barytocalcite Ba0.5Ca0.5CO3 by r2SCAN meta-GGA -> density 3.70 g/cm³, energy above competing phases -3 meV/atom, cohesive energy 6.08 eV/atom [experiment: density = 3.65 g/cm³ (barytocalcite)]
CuNbTe2 (P63mc) by r²SCAN+rVV10 -> volume 23 Å³ per atom
Cu3PSe4 (Pmn21) by HSE06 hybrid DFT -> theoretical least direct gap 1.07 eV [experiment: band gap = 1.35 eV (optical band gap)]
Si: the Si(001) surface with 2 As and 4 H added, structure d6bb8d by PBEsol -> energy from the start -1.72 eV
Hf2CuCd (P4/nmm) by r2SCAN meta-GGA -> volume 19 Å³ per atom
rubidium palladium fluoride (Rb3PdF5) (P4/mbm) by r2SCAN meta-GGA -> volume 20 Å³ per atom
TiNiPt2 intermetallic (Cmcm) by r2SCAN meta-GGA -> density 14.82 g/cm³, cohesive energy 5.99 eV/atom, states at Fermi level 0.24 per eV per atom
Ba2CaO6 (Immm) by r²SCAN+rVV10 -> volume 15 Å³ per atom
strontium manganese iron oxide (Sr2MnFeO6) (Fm-3m) by r2SCAN meta-GGA -> density 5.68 g/cm³, energy above competing phases 34 meV/atom, cohesive energy 5.27 eV/atom, states at Fermi level 0.10 per eV per atom
zirconium phosphide (ZrP2) (Pnma) by r²SCAN+rVV10 -> volume 17 Å³ per atom [experiment: volume = 16.69 Å³/atom (diffraction)]
thallium bismuth oxide (TlBiO3) (R3c) by r2SCAN meta-GGA -> formation energy -1.0 eV per atom
Al4As3S2Tl (P-4m2) by r²SCAN+rVV10 -> density 4.35 g/cm³, cohesive energy 3.99 eV/atom